Computed values

- PdPt3Ge2 [Pmc21], neutral Pd-on-Ge antisite (next to 4 Pd and 5 Pt), 24-atom cell, from the pure elements: DFT-PBEsol defect formation energy 2.16 eV
- Au₃Zn [No. 221]: SG4 mean atomic volume 16.2 Å³ per atom; vs experiment: Au3Zn (Cmce): volume 16.26 Å³/atom (diffraction)
- YPtAl [Pnma], (010) surface, 6.6 Å film: DFT-PBEsol work function φ 3.97 eV
- LaAuZn₂Si [No. 5], point defect Sb_Si, 1 in 5: DFT-r2SCAN lattice parameter along the a axis 6.094 Å, unit-cell parameter b 10.72 Å, lattice constant c 4.290 Å, mean distance between the dopant and its 5 nearest neighbours 2.786 Å, relative change in mean atomic volume 2.730 %
- YGe [Pnma], (100) surface, 3.9 Å film: DFT-PBEsol work function φ 2.75 eV
- Cs₂Li₃I₅ [No. 12], (010)-oriented surface, 9.3 Å film: HSE03+SOC IP 6.04 eV
- TiAg2Al, (110) film, about 8 Å thick, with Nb for the outermost Ti: vdW-DF-C09 work function φ 4.28 eV
- Cr3Si-type Nb₃Al: HSE12s DOS within ~0.4 eV of EF 1.069 states/eV per atom
- MnSnSe₄ [No. 2]: DFT-r2SCAN theoretical bandgap energy 0.00 eV
- Sc6IrSb2 [P-62m], (10-10) surface, 19.8 Å film: HSE12 DOS within ~0.2 eV of EF 0.587 states/eV per atom
- Sc₅HfAg₄ [No. 123]: DFT-r2SCAN lattice parameter along the a axis 3.341 Å, lattice constant c 18.43 Å, D_calc 6.738 g/cm^3, mean NN distance 2.974 Å, avg. distance from Hf to its 12 NNs 3.232 Å
- MgCdS₂ [No. 26], (010)-oriented surface, 7.0 Å film: DFT-r2SCAN surface energy per unit area 0.44 J/m2
- InAl₅Sb₆ [No. 6], point defect Pb_Al (site 3 of 5), 1 in 10: DFT-r2SCAN theoretical ε(lowest unoccupied) − ε(highest occupied) 0.000 eV
- Ag₂InGaGeO₆ [No. 5]: DFT-r2SCAN E_form -1.42 eV atom⁻¹
- LaPt₂Al₃ [No. 191], neutral point defect V_La, 36-atom cell: DFT-HSE06 DOS within ~0.4 eV of EF 0.407 states/eV per atom
- Nb₂CSSe [No. 156], 2D slab, 3 layers: rVV10 DOS within ~0.2 eV of EF 0.244 states/eV per atom
- ZrAu [No. 123], point defect Pt_Au, 1 in 16: PET-MAD-S 1.6 (machine-learned potential) substitution energy E_sub -0.86 eV
- CsRbCd₂P₂ [No. 164], neutral point defect V_Rb, 24-atom cell, from the pure elements: DFT (LDA) (remark: doubtful: it includes the strain energy of another functional's geometry) defect formation energy 2.24 eV
- Rb₂SiS₃ [C2/m], K substituting for Rb (5-fold site), 1 of 12 replaced: DFT-HSE06 (remark: doubtful: it includes the strain energy of another functional's geometry) substitution energy E_sub 0.05 eV
- Ga₂SnBi₂ [No. 139], point defect In_Sn, 1 in 5: DFT (LDA) (remark: doubtful: it includes the strain energy of another functional's geometry) substitution energy E_sub -0.09 eV
- MgZn₂WO₆ [No. 146], neutral point defect V_Zn (6-fold site), 40-atom cell, from the pure elements: DFT-r2SCAN (remark: doubtful: it includes the strain energy of another functional's geometry) defect formation energy 5.43 eV
- monoclinic MgWO₄, point defect Mn_Mg, 1 in 4: r²SCAN+rVV10 total spin moment per cell 5 Bohr magnetons
- Ag₈Sn [No. 139], (001)-oriented surface, 6.1 Å film: DFT-PBEsol work function φ 4.30 eV
- K2PtCl6-type K₂TiCl₆, (111)-oriented surface, 22.5 Å film: DFT-PBEsol electron affinity 4.61 eV
- Ca2RuCuO6 [R3]: WC (remark: doubtful: it includes the strain energy of another functional's geometry) E_form -1.75 eV atom⁻¹
- VS₂ [No. 64], 2D slab, 2 layers: rev-vdW-DF2 cleavage energy 0.45 J/m2
- Pb₃CdSeTe₃ [No. 8], (010)-oriented surface, 8.8 Å film: DFT-HSE06 IP 5.26 eV
- RuNbO4 [R-3m], neutral Nb vacancy, 24-atom cell, from the pure elements: MS-B86bl (remark: doubtful: it includes the strain energy of another functional's geometry) defect formation energy 3.22 eV
- Sc₁₀Sb₃As₅Se₂ [No. 6]: PET-OMAD-S (machine-learned potential) E_form -1.36 eV atom⁻¹
- Hf₄AlP [No. 97], (100)-oriented surface, 9.8 Å film: DFT-HSE06 DOS within ~0.2 eV of EF 0.412 states/eV per atom
- Ag₂TeO₃ [No. 14], (001)-oriented surface, 10.8 Å film: DFT-PBEsol electron affinity 3.60 eV
- Ba₂SnBi₂ [No. 71], (010)-oriented surface, 11.1 Å film: DFT-PBEsol surface energy per unit area 0.47 J/m2